Formula & Symmetry & Case & observed & Theory & Remark & Result \\
\hline
Ag₂SiTe₃ & Imm2, no. 44 & uniaxial strain ε = -0.75% along [100] & - & hybrid DFT (HSE06) & - & calculated band gap 0.0 eV \\
Ti₄Si₃O & Cmmm, no. 65 & - & - & BLYP & doubtful: it includes the strain energy of another functional's geometry & energy of formation -0.7 eV/atom \\
Sc₈AsPS₄ & Amm2, no. 38 & - & - & vdW-DF-C09 & - & calculated band gap 0.0 eV \\
zinc-blende MgTe & - & (110) biaxial strain, ε = +0.5% & unstrained MgTe (P63mc): volume = 32.42 Å³/atom (diffraction) & DFT (PBEsol) & - & volume 34 Å³/atom \\
CaRh₃Ga₂ & P6/mmm, no. 191 & - & - & MS1 & - & energy of formation -0.7 eV/atom \\
Lu₂AlSi₂ & Immm, no. 71 & - & volume = 19.07 Å³/atom (diffraction) & DFT (PBEsol) & - & volume 19 Å³/atom \\
Cs₂SiH₆ & Fm3̄m, no. 225 & uniaxial strain ε = +2% along [001] & - & hybrid DFT (HSE06) & - & calculated band gap 3.4 eV \\
CdHgZnTe₃ & I4mm, no. 107 & P = 1 GPa & - & DFT (r2SCAN) & - & volume 26 Å³/atom \\
Hg₂Zn₃S₂Se₃ & Imm2, no. 44 & - & - & WC & - & volume 24 Å³/atom \\
Al₄NP₂Sb & Pm, no. 6 & 46% unlike-species pairs, Pm ordering & - & DFT (PBEsol) & - & density of states within about 0.4 eV of the Fermi level 0.170 states/eV per atom \\
MgCd5ZnTe7 & R3m & - & - & DFT (PBEsol) & - & volume 33 Å³/atom \\
NbGeO₄ & Cmmm, no. 65 & (001) biaxial strain, ε = +2% & - & PET-OMAD-S (machine-learned potential) & - & volume 11 Å³/atom \\